- hexagonal La2AuSi3 in P-6m2, #187: DFT-PBEsol bulk modulus B_0 94 GPa
- tetragonal K5PS in P4/mmm, #123: SOGGA computed bandgap energy 0.6 eV
- tetragonal BaAu2P2 in I4/mmm, #139: DFT (r2SCAN) frequency of the lowest Γ-point optical mode (negative values denote imaginary frequencies) -92.41 1/cm
- tetragonal ordered Mg0.25Zn0.75Se in P-4m2, #115: SevenNet-l3i5 (machine-learned potential) Hill shear modulus 18.42 GPa, polycrystalline Young's modulus (Hill) 49.49 GPa, elastic stiffness constant C11 83.11 GPa, elastic stiffness constant C12 27.74 GPa, elastic stiffness constant C13 45.57 GPa, elastic stiffness constant C33 70.77 GPa
- trigonal ZrSn2S3Se3 in P3m1, #156, biaxially strained by -0.5% in the (0001) plane: rVV10 atomic volume 25 Å³/atom
- orthorhombic MnCd3O4 in Pmmm, #47, using the MgCd3O4 cell parameters: DFT-PBEsol magnetic moment per atom 0.6 μB/atom
- cubic FeNi7 in Fm-3m, #225: PBEsol+SOC magnetic moment per atom 0.9 μB/atom
- Ba4Pb3O10 in I4/mmm: MACE-MPA-0 (machine-learned potential) elastic stiffness constant C44 39.01 GPa, Poisson's ratio ν_H in the Hill approximation 0.274, longitudinal acoustic velocity (polycrystalline average) 4.443 km s⁻¹, transverse sound velocity v_t of the polycrystalline aggregate 2.481 km s⁻¹, elastic-constant Debye temperature T_D 317.9 K
- Ga3AlP2Bi2 in P3m1: DFT (r2SCAN) formation energy -0.2 eV per atom
- monoclinic TiZrS3Se in Cm, #8: HSE03 computed minimum direct band gap 0.835 eV
- cubic Li2BeSi in F-43m, #216: DFT (r2SCAN) lattice parameter a 5.720 Å, density 1.809 g cm⁻³, mean NN distance 2.477 Å
- orthorhombic K2PdSe2 in Immm, #71, using the K2PdS2 cell parameters: DFT-PBEsol computed bandgap energy 0.8 eV
- SrLaPd6Au4 in Immm: OFR2 formation energy -0.6 eV per atom
- trigonal SbSe in P-3m1, #164: DFT (LDA) frequency of the lowest Γ-point optical mode (negative values denote imaginary frequencies) 25.63 1/cm
- monoclinic scandium orthoniobate in C2/m, #12: HISS computed minimum direct band gap 6.134 eV; vs experiment: ScNbO4 (P2/c): optical gap = 4.8 eV (from a fit with excitons, not a Tauc plot, at room temperature, by diffuse reflectance, on a powder)
- monoclinic ordered HfTe0.5Se0.5 in Pc, #7: hybrid DFT (HSE06) mixing energy relative to HfSe and HfTe in the I41md structure 62.99 meV atom⁻¹
- tetragonal YZrPt in P4/nmm, #129: DFT (r2SCAN) atomic volume 24 Å³/atom
- tetragonal InAl2GaSb4 in I-4, #82: PBEsol+D3 (remark: doubtful: it includes the strain energy of another functional's geometry) formation energy -0.1 eV per atom
- tetragonal Cs2N3I in P4/mbm, #127: DFT-PBEsol computed bandgap energy 4.1 eV
- monoclinic ordered MgTe0.5S0.5 in Pm, #6: vdW-DF-cx formation energy -1.2 eV per atom
- rhombohedral BaBiO3 in R-3: M06-SX computed minimum direct band gap 2.578 eV
- tetragonal CsRbCd2P2 in P4mm, #99, biaxially strained by -0.8% in the (001) plane: rev-vdW-DF2 atomic volume 29 Å³/atom
- hexagonal Ru5Ni in P-6m2, #187: hybrid DFT (HSE06) computed bandgap energy 0.0 eV
- hexagonal CdHgSeTe in P-6m2, #187: HISS computed minimum direct band gap 1.053 eV
- tetragonal CaAuAg3 in I4mm, #107: DFT-PBEsol atomic volume 21 Å³/atom
- trigonal Rb2SrO2 in P-3m1, #164: SevenNet-l3i5 (machine-learned potential) (remark: without LO-TO splitting) highest-frequency Γ mode without LO–TO splitting 373 1/cm
- orthorhombic Hg2Cd3S2Te3 in Imm2, #44: DFT (r2SCAN) (remark: without LO-TO splitting) highest-frequency Γ mode without LO–TO splitting 246 1/cm
- orthorhombic Si3C in Pmn21, #31, biaxially strained by -1% in the (100) plane: DFT (r2SCAN) atomic volume 15 Å³/atom
- monoclinic Ge2Te2SSe in Cm, #8: r2SCAN+D3(BJ) formation energy -0.2 eV per atom
- trigonal CaScCu2Ge2 in P-3m1, #164: SevenNet-0 (machine-learned potential) frequency of the lowest Γ-point optical mode (negative values denote imaginary frequencies) 81.12 1/cm
- Cs3NaTe in Pm-3m: B3PW91 computed minimum direct band gap 1.331 eV
- orthorhombic SrCaIr2Fe2Sn4 in C222, #21: hybrid DFT (HSE06) (remark: not the ground state) computed bandgap energy 0.0 eV